Q: What does DFT-PBEsol give for tetragonal Mo₃Nb₅ in P4/mmm (under 5 GPa pressure)?
A: The calculated energy gap is 0.00 eV.

Task: estimate the AM05 result for HgSnSTe in P2/m (remark: doubtful: it includes the strain energy of another functional's geometry).
Answer: formation energy -0.31 eV per atom

Task: estimate the LDA+SOC result for cubic PdRb₂H₆ in Fm-3m (ε_biax = +1% in the (001) plane).
Answer: V/N 15.9 Å^3/atom

Task: estimate the r²SCAN+rVV10 result for rhombohedral AuBa₂O₂F in R-3m (remark: doubtful: it relaxed to a cell whose proportions differ from the given one's by over 8%).
Answer: harmonic mean of the directional hole effective masses 3.602 m_0

Q: What does rev-vdW-DF2 give for orthorhombic Al₂B₃N₄As in Imm2?
A: The V/N is 10.2 Å^3/atom.

Task: estimate the WC result for tetragonal Ga₃InP₂Sb₂ in I-4m2 (remark: doubtful: it includes the strain energy of another functional's geometry).
Answer: formation energy -0.14 eV per atom

Q: What does MACE-MPA-0 (machine-learned potential) give for rhombohedral ZnHg₂BeTe₄ in R3m (remark: without LO-TO splitting)?
A: The maximum zone-center phonon frequency (no LO-TO splitting) is 442 cm⁻¹.

Task: estimate the rVV10 result for tetragonal CoNbSe₂ in P-4m2 (ε_biax = +2.4% in the (001) plane).
Answer: density of states within about 0.2 eV of the Fermi energy 0.798 states/eV per atom, avg. Fermi velocity vF 1.602 10⁵ m/s, spin polarisation near the Fermi level -0.55 %, largest on-site spin moment 0.808 Bohr magnetons, K_MCA (> 0 for an easy axis) -0.293 MJ/m³ and orbital moment of the most magnetic element 0.033 Bohr magnetons

When ZrSi2 (Cmcm) is measured, the volume is 16.71 Å³/atom (diffraction).
Q: What does MS-B86bl give for ZrSi2 in P6222?
A: The V/N is 16.6 Å^3/atom.

Experimentally, Fe2O3 (R-3c) has a volume of 10.06 Å³/atom (diffraction).
Q: What does PET-OMat-S (machine-learned potential) give for CaIrO3-type Fe₂O₃?
A: The V/N is 9.9 Å^3/atom.

Task: estimate the DFT-PBEsol result for hexagonal CuBa₂LiAs₂ in P-6m2.
Answer: V/N 25.1 Å^3/atom

Q: What does DFT-HSE06 give for tetragonal Al₄GaAs₂Sb₃ in I-4m2 (ε_biax = -1% in the (001) plane)?
A: The calculated energy gap is 1.58 eV.

Q: What does PET-OMat-S (machine-learned potential) give for Ir2Co8Ni in C2/m (remark: without LO-TO splitting)?
A: The maximum zone-center phonon frequency (no LO-TO splitting) is 250 cm⁻¹.

As measured, unstrained MnTlF3 (cubic perovskite, Pm-3m) has an ordered moment of 4.9 μB (for Mn, 4.2 K, neutron diffraction).
Task: estimate the mBJ result for cubic perovskite MnTlF₃ (ε = +2% along [001], all other strain components zero).
Answer: largest on-site spin moment 4.606 Bohr magnetons

Q: What does optPBE-vdW give for monoclinic CoPbF₄ in C2/m (remark: doubtful)?
A: The harmonic mean of the directional hole effective masses is 6.884 m_0.

Task: estimate the DFT-PBEsol result for hexagonal CoZr₃Hf₃Sb₂ in P-62m.
Answer: density of states within about 0.2 eV of the Fermi energy 0.772 states/eV per atom, arithmetic mean of the Voigt and Reuss shear moduli 76.99 GPa, modulus of elasticity (Hill average) 193.2 GPa, elastic tensor component C11 229.8 GPa, elastic tensor component C12 91.82 GPa and elastic tensor component C13 84.22 GPa